wurtzite AlP in P63mc, neutral Al-on-P antisite, cell size N_atoms = 36; rev-vdW-DF2; calculated widest gap in the density of states around E_F: 0.838 eV; calculated energy separation between the highest filled and lowest empty states: 0.000 eV [observed: undoped AlP (F-43m): band gap 2.45 eV (300 K, indirect)]
CuPt-ordered In2PAs in R3m, neutral As interstitial, 28-atom cell; PBE0; calculated widest gap in the density of states around E_F: 1.437 eV; calculated energy separation between the highest filled and lowest empty states: 1.437 eV; net spin magnetisation per cell: 1 μB; maximum atom-resolved spin moment: 0.286 μB
InGaN2 in R3m, Cd substituting for In, 14.3% Cd; PBE+D3(BJ); calculated widest gap in the density of states around E_F: 0.253 eV; calculated energy separation between the highest filled and lowest empty states: 0.000 eV [observed: In0.5Ga0.5N (alloy, wurtzite, P63mc): band gap 1.75 eV (film, 295 K, optical absorption)]
KRbSn2O3 in R-3m; LDA; calculated widest gap in the density of states around E_F: 0.823 eV; calculated energy separation between the highest filled and lowest empty states: 0.823 eV
Sc4InAl2N7 in R3m; PBE; calculated widest gap in the density of states around E_F: 0.815 eV; calculated energy separation between the highest filled and lowest empty states: 0.815 eV
S in P3121; PBE; calculated widest gap in the density of states around E_F: 2.540 eV; calculated energy separation between the highest filled and lowest empty states: 2.540 eV [observed: S (orthorhombic, Fddd): band gap 2.6 eV]
Sb2STe2 in P1, Bi-on-Sb substitution (site 4 of 6), 1 in every 12 substituted; PBE+D3(BJ); calculated widest gap in the density of states around E_F: 0.217 eV; calculated energy separation between the highest filled and lowest empty states: 0.217 eV
GeSi5N8 in I-4, Ce substituting for Si (site 1 of 2), 1 in 10; HSE06; calculated widest gap in the density of states around E_F: 2.591 eV; calculated energy separation between the highest filled and lowest empty states: 2.591 eV
MgZn4S5 in R3m, P substituting for S (site 2 of 5), 20% P; r2SCAN; calculated widest gap in the density of states around E_F: 1.382 eV; calculated energy separation between the highest filled and lowest empty states: 0.000 eV
rutile GeO2 in P42/mnm, neutral Ge vacancy, under -2% of biaxial strain in the (001) plane, 24-atom cell; HSE06; calculated widest gap in the density of states around E_F: 0.958 eV; calculated energy separation between the highest filled and lowest empty states: 0.000 eV; net spin magnetisation per cell: 4 μB; maximum atom-resolved spin moment: 0.544 μB [observed: undoped GeO2 (rutile, P42/mnm): optical gap 5.35 eV (direct-allowed transition)]
WS2, neutral W vacancy in a sheet, under +1.2% of biaxial strain in its plane, 36-atom cell; GFN1-xTB (tight binding); calculated widest gap in the density of states around E_F: 1.004 eV; calculated energy separation between the highest filled and lowest empty states: 0.667 eV
WMoSe4 in P-6m2, neutral Se vacancy (next to 3 W), under -1.6% of biaxial strain in the (0001) plane, 24-atom cell; HSE06@PBE; calculated widest gap in the density of states around E_F: 1.219 eV; calculated energy separation between the highest filled and lowest empty states: 1.219 eV [observed: Mo0.5W0.5Se2 (monolayer, P63/mmc): optical gap 1.65 eV (monolayer, 12 K, photoluminescence)]
Mg2TiGeO6 in R3; HSE06; calculated widest gap in the density of states around E_F: 4.829 eV; calculated energy separation between the highest filled and lowest empty states: 4.829 eV
defect chalcopyrite ZnGa2Te4 in I-4, neutral Ga vacancy (site 2 of 2), 35-atom cell; PBE0@PBE; calculated widest gap in the density of states around E_F: 1.417 eV; calculated energy separation between the highest filled and lowest empty states: 1.417 eV; net spin magnetisation per cell: 1 μB; maximum atom-resolved spin moment: 0.193 μB [observed: undoped ZnGa2Te4 (defect chalcopyrite, I-4): band gap 1.35 eV (298 K, structure assignment uncertain)]
CsBr in I4/mmm, neutral Br self-interstitial, 32-atom simulation cell, -1.5% equibiaxial strain parallel to (001); HSE06; calculated widest gap in the density of states around E_F: 4.143 eV; calculated energy separation between the highest filled and lowest empty states: 0.777 eV; net spin magnetisation per cell: 1 μB; maximum atom-resolved spin moment: 0.414 μB [observed: undoped CsBr (Pm-3m): band gap 7.5 eV (mean value)]
Ti2Si3C5 in P3m1, Sc substituting for Ti (site 1 of 2), 1 in 6; MS2; calculated widest gap in the density of states around E_F: 0.716 eV; calculated energy separation between the highest filled and lowest empty states: 0.000 eV